Al₄P₃Bi in No. 121; PBEsol+D3(BJ); average volume per atom 22.2 Å^3/atom
AgNiS₂ in No. 194; GGA-PBEsol; average volume per atom 16.9 Å^3/atom
C₁₈H₁₆O₄S₂ in No. 14, under 4 GPa pressure; rVV10 (remark: doubtful: the cell isn't fully relaxed); average volume per atom 8.4 Å^3/atom; vs experiment: C18H16O4S2 (P21/c) at ambient pressure: volume 10.39 Å³/atom (293 K, diffraction)
SrHOCl in No. 186, +1.5% biaxial strain parallel to (112̄0); HSE06; average volume per atom 19.2 Å^3/atom
TiZr₃S₄Se₄ in No. 156, -0.5% strain applied along the [11̄00] axis; rev-vdW-DF2; average volume per atom 22.8 Å^3/atom
Ta2Co3Al in Cmmm; r²SCAN; average volume per atom 13.1 Å^3/atom
Ba₃YZn₄ in No. 123; SevenNet-0 (machine-learned potential); average volume per atom 31.0 Å^3/atom
NbCo₄Al in No. 216; HSE06; average volume per atom 11.7 Å^3/atom
Ta5Nb4 in I4/mmm; r²SCAN; average volume per atom 18.0 Å^3/atom
scheelite ScVO₄, -0.5% biaxial strain parallel to (001); HSE06; average volume per atom 10.4 Å^3/atom; vs experiment: unstrained ScVO4 (I41/amd): volume 11.72 Å³/atom (diffraction)
Hf₂ZrSiO₈ in No. 6; GGA-PBEsol; average volume per atom 18.4 Å^3/atom
Co2IrNi3Ga2 in P-4m2, +1.5% biaxial strain in the (001) plane; GGA-PBEsol; average volume per atom 11.7 Å^3/atom